Computed values

According to r²SCAN, MgCuSn2Sb4 (I-4) has an enthalpy of formation of -0.06 eV per atom.

According to optB88-vdW, CrCuPd<sub>6</sub> (P4/mmm, no. 123) (remark: not the ground state) has a magnetic moment of 0.35 Bohr magnetons per atom.

At the GGA-PBEsol level, GeS<sub>2</sub> (I-42d, no. 122) (+1.5% uniaxial strain along [001]) shows an E<sub>strain</sub> of 0.244 meV per atom and a σ<sub>uniaxial</sub> (tensile > 0) of 0.221 GPa.

In experiments on Gd2CuO4 (I4/mmm), the volume is 12.85 Å³/atom (diffraction). According to GGA-PBEsol, Gd<sub>2</sub>CuO<sub>4</sub> (I4/mmm, no. 139) has an average volume per atom of 12.5 Å³ per atom.

According to PET-OMat-S (machine-learned potential), Cr<sub>3</sub>FeCo<sub>4</sub> (P2/m, no. 10) has an enthalpy of formation of 0.04 eV per atom.

At the r²SCAN level, CaZrSi<sub>2</sub>O<sub>7</sub> (C2, no. 5) (remark: doubtful) shows an electron band mass of 2.43 m_e.

According to SOGGA11, YScTi<sub>4</sub>Co<sub>2</sub> (Pm, no. 6) (at 5 GPa) (remark: doubtful: the average over energy may be far from the value at the Fermi level itself, and can even change the other way) has an electronic DOS in a window of about ±0.2 eV centered on the Fermi energy of 1.252 states/eV per atom.

At the r²SCAN level, FeRuPt<sub>4</sub>Ni<sub>4</sub> (P4mm, no. 99) shows an average volume per atom of 13.0 Å³ per atom.

In experiments on unstrained ScP (Fm-3m), the volume is 18.74 Å³/atom (diffraction). According to GGA-PBEsol, ScP (P-6m2, no. 187) (+1.5% uniaxial strain along [11-20]) has an average volume per atom of 19.1 Å³ per atom.

At the MACE-MPA-0 (machine-learned potential) level, DyAgCu<sub>3</sub>Au (R3m, no. 160) shows a G<sub>VRH</sub> of 37.14 GPa, a Young's modulus E in the Hill approximation of 99.34 GPa, a stiffness matrix element C11 of 155.9 GPa, a stiffness matrix element C12 of 78.08 GPa, a stiffness matrix element C13 of 74.95 GPa and a stiffness matrix element C33 of 148.6 GPa.

At the SevenNet-l3i5 (machine-learned potential) level, Zr3P4 (I-43d) shows a lowest q = 0 optical phonon frequency ν<sub>opt</sub> (minus sign if imaginary) of 87.13 cm^-1.

Experiment gives TiRu (Pm-3m) a volume of 14.42 Å³/atom (diffraction). According to SCAN, B2 TiRu has an average volume per atom of 14.2 Å³ per atom.

According to GGA-PBEsol, CeOF (P4/nmm, no. 129) has a D<sub>calc</sub> of 7.503 g cm⁻³, an average nearest-neighbour interatomic distance of 2.346 Å, a lattice parameter a of 3.509 Å, a lattice constant c of 6.295 Å and an avg. NN distance at the O site (13 neighbors) of 2.775 Å.

At the PET-MAD-S 1.6 (machine-learned potential) level, In3HfRh8 (P3m1) shows an average volume per atom of 16.2 Å³ per atom.

According to mBEEF, Sr<sub>3</sub>PbS<sub>4</sub> (P4/mmm, no. 123) (on the lattice of Sr3CaS4) has a hole effective mass m<sub>h</sub>* harmonically averaged over directions of 0.254 m_e.

According to CHGNet 0.3.0 (machine-learned potential), Cs<sub>2</sub>PtF<sub>6</sub> (P-3m1, no. 164) (+2.25% shear strain between [1-100] and [11-20]) has an E<sub>strain</sub> of 0.268 meV per atom and a shear stress of 0.187 GPa.